Computed values

- Sc₅InN₆ [P2/m], under uniaxial strain of +2% in the [010] direction: DFT-PBE cell volume per atom 11.9 Å^3/atom
- HfZr₄N₅ [I4/m], [001] axis strained by -1.5%, remaining dimensions unchanged: DFT (LDA) density of states within about 0.2 eV of the Fermi energy 0.300 states/eV per atom, total energy per atom referenced to zero strain 5.612 meV per atom, uniaxial tensile stress (negative in compression) -10.63 GPa
- Sr₂CeWS₆ [P4/mmm], P = 2 GPa: rSCAN (remark: doubtful) net magnetization 0.00 μB/atom
- Sr₂Zr₂OSe₅ [Amm2], P = 1.5 GPa: DFT-PBE cell volume per atom 26.0 Å^3/atom
- cubic Laves phase LuAl₂ [Fd3̄m]: PBEsol+D3(BJ) Voigt-Reuss-Hill Poisson ratio ν_VRH 0.191, speed of sound (longitudinal, polycrystalline) 5.285 km s⁻¹, polycrystalline transverse sound velocity 3.266 km s⁻¹, Debye temperature from elastic constants 408.2 K [experimental value: Debye temperature 269 K (MgCu2 type, from Bloch-Grüneisen fit to resistivity, Bloch-Grüneisen resistivity fit)]
- Au₄SnBi [R3], P = 8 GPa: LAK density of states within about 0.2 eV of the Fermi energy 0.292 states/eV per atom
- In₅GaAs₂P₄ [P1], under uniaxial strain of -3% in the [010] direction: MACE-MPA-0+D3(BJ) (machine-learned potential) total energy per atom referenced to zero strain 5.520 meV per atom, uniaxial tensile stress (negative in compression) -2.261 GPa
- As2S3 [C2/m], on the lattice of As2Se3: PBE+D3(BJ) (remark: without LO-TO splitting) highest phonon wavenumber at q = 0 (without LO–TO splitting) 343 1/cm
- ZnFeCr₄S₈ [F4̄3m]: DFT-PBEsol (remark: not the ground state) ρ_calc 4.070 g/cc, mean nearest-neighbor separation 2.311 Å, unit cell dimension a 9.851 Å, ⟨d⟩ from the Zn site to its 4 NNs 2.305 Å
- Mg₇Al [P6̄m2]: LAK (remark: doubtful: it includes the strain energy of another functional's geometry) heat of formation 0.03 eV/atom
- Ca₃Mn₂O₇ [Cmcm], -3.6% biaxial strain parallel to (001), zero out-of-plane strain: DFT (LDA) computed bandgap energy 0.26 eV [experimental value: unstrained Ca3Mn2O7 (Cmc21): band gap 1.29 eV (polycrystal, 295 K, diffuse reflectance)]
- Ga2PC2 [I4/mmm], on the lattice of Ga2BC2: DFT (LDA) density of states within about 0.2 eV of the Fermi energy 0.265 states/eV per atom
- HfSnO₄ [Cmmm], under uniaxial strain of -1% in the [001] direction: PET-OMat-S (machine-learned potential) total energy per atom referenced to zero strain 1.324 meV per atom, uniaxial tensile stress (negative in compression) -3.357 GPa
- CaZrO₂Se [P4/mmm]: DFT (LDA) (remark: without LO-TO splitting) highest phonon wavenumber at q = 0 (without LO–TO splitting) 498 1/cm
- half-Heusler VFeSb: DFT-r2SCAN (remark: without LO-TO splitting) highest phonon wavenumber at q = 0 (without LO–TO splitting) 280 1/cm
- fcc Pt: DFT-r2SCAN density of states within about 0.2 eV of the Fermi energy 1.754 states/eV per atom, mean magnitude of the group velocity on the Fermi surface 4.269 10⁵ m/s, melting temperature 1581 K [experimental value: melting point 1773 °C (99.9% purity)]
- tetragonal BaTiO₃, P = 2.5 GPa: DFT-PBE volume change -2.542 %
- CrBr2 [P-1], -1% biaxial strain in the (001) plane: PBE+D3(BJ) unit cell dimension a 3.532 Å, unit cell dimension b 3.850 Å, lattice constant c 6.242 Å, ρ_calc 4.630 g/cc, mean nearest-neighbor separation 2.512 Å, shortest bond length from Cr to its first coordination sphere 2.512 Å [experimental value: unstrained CrBr2 (monoclinic, C2/m): density 4.236 g/cm³ (298 K)]
- InGaNAs [R3m], +2.4% biaxial strain parallel to (0001), zero out-of-plane strain: DFT-PBEsol density of states within about 0.2 eV of the Fermi energy 0.281 states/eV per atom
- V3S4Se2 [P-3m1], +1.5% uniaxial strain along [11-20]: PBE+D3(BJ) (remark: doubtful) net magnetization 0.16 μB/atom
- wurtzite AlN, +1.5% biaxial strain parallel to (0001), zero out-of-plane strain: GW (G₀W₀@PBE) computed minimum direct band gap 5.647 eV [experimental value: unstrained AlN (wurtzite, P63mc): band gap 6.0 eV (300 K)]
- Ba₂ScTaO₆ [P4/mmm]: SevenNet-l3i5 (machine-learned potential) (remark: without LO-TO splitting) highest phonon wavenumber at q = 0 (without LO–TO splitting) 716 1/cm
- Ga₄N₃P [Amm2]: GFN1-xTB (tight binding) cell volume per atom 15.4 Å^3/atom
- YAl₃O₆ [C2/m], +1.5% biaxial strain parallel to (001), zero out-of-plane strain: DFT-PBE mean nearest-neighbor separation 1.862 Å, shortest bond length from Y to its first coordination sphere 2.250 Å, d_max from Y to its first coordination shell 2.397 Å
- β-Si₃N₄, biaxial ε_∥ = +1.2%, (0001) plane: DFT-PBEsol unit cell dimension a 7.719 Å, lattice constant c 2.897 Å, ρ_calc 3.117 g/cc, mean nearest-neighbor separation 1.747 Å, shortest bond length from N to its first coordination sphere 1.746 Å, d_max from N to its first coordination shell 1.756 Å [experimental value: unstrained Si3N4 (β, P63/m): a = 7.606 Å, density 3.187 g/cm³ (X-ray density)]
- Sr2CaWO6 [Fm-3m]: HSE06@PBE computed minimum direct band gap 4.683 eV [experimental value: Sr2CaWO6 (P21/c): optical gap 3.6 eV (at room temperature, from the onset of optical absorption)]
- Ba₂SrTi₃O₉ [Cmmm], P = 16 GPa: DFT-r2SCAN unit cell dimension a 5.481 Å, unit cell dimension b 16.42 Å, lattice constant c 3.872 Å, ρ_calc 6.193 g/cc, mean nearest-neighbor separation 2.090 Å, shortest bond length from Ti to its first coordination sphere 1.925 Å
- ScSbS₃, 2D form: WC directional harmonic mean hole mass ⟨1/m_h*⟩⁻¹ 0.463 m_0
- Ho₂Co₆Zn₉Ge₂ [R3̄m]: DFT-PBE unit cell dimension a 8.770 Å, lattice constant c 12.68 Å
- GeSi5N8 [Pm], -3% biaxial strain in the (001) plane: MACE-MPA-0 (machine-learned potential) total energy per atom referenced to zero strain 28.18 meV per atom, average of the two in-plane principal stresses (tension taken as positive) -14.36 GPa
- Ru3Pt [Imm2]: PET-OMAD-S (machine-learned potential) cell volume per atom 13.7 Å^3/atom
- SnSi4C5 [P3m1], -3% uniaxial strain along [1-100], other dimensions held: DFT-PBE m_e* 0.37 m_0